Calculated properties

r2SCAN+rVV10 predicts that Ba8Bi4O3(021) [C2] has a specific surface energy of 0.55 J/m^2.

r2SCAN+rVV10 predicts that Ba3ScTe5 [P63/mcm] has a calculated VBM–CBM gap of 0.00 eV.

GGA-PBEsol gives Si2TeSe [Pm] a bulk modulus K of 46 GPa.

r²SCAN gives LaAg2In [Fm-3m] a cell volume per atom of 23.4 A^3/atom. Experimentally, it has a volume of 22.90 Å³/atom (diffraction).

r2SCAN+U with the gap of HSE06, with independent particles gives Fe2O(PO4) [C2/c] an extinction coefficient κ of the film at a wavelength of 248 nm of 0.51 and a film RI at 248 nm of 1.92.

r²SCAN gives Sc3Ni2Zn9 [Immm] a cell volume per atom of 15.3 A^3/atom.

r2SCAN+U predicts that SrCaMnO4 [I4mm] has a cell volume per atom of 12.2 A^3/atom.

HSE gives Sr2ZnTeO6 [C2/m] a calculated VBM–CBM gap of 3.51 eV. Experimentally, Sr2ZnTeO6 (C2/m) has a band gap of 4.14 eV (powder, 298 K, diffuse reflectance).

r²SCAN gives GaAl4Sb5 [I-4] a magnetization M of 0.00 μ_B/atom.

r2SCAN+U gives orthorhombic chromium molybdate [Pbcn] a mass density of 3.55 g/cc and an energy above the convex hull of competing phases of -21 meV per atom.

r2SCAN+rVV10 gives HgZn2SeS2 [Cmc21] a magnetization M of 0.00 μ_B/atom.

HSE predicts that CuPt-ordered GaAlAs2 [R3m] has a calculated direct band gap of 1.78 eV.